How well do first-principles methods describe C10H8N2Se (P-1)?

### Volume
| source | value | notes |
|---|---|---|
| experiment | 11.11 Å³/atom | 291 K, diffraction |
| experiment | 10.78 Å³/atom | 110 K, diffraction |
| r2SCAN+rVV10 | 10.25 Å³/atom | calculated |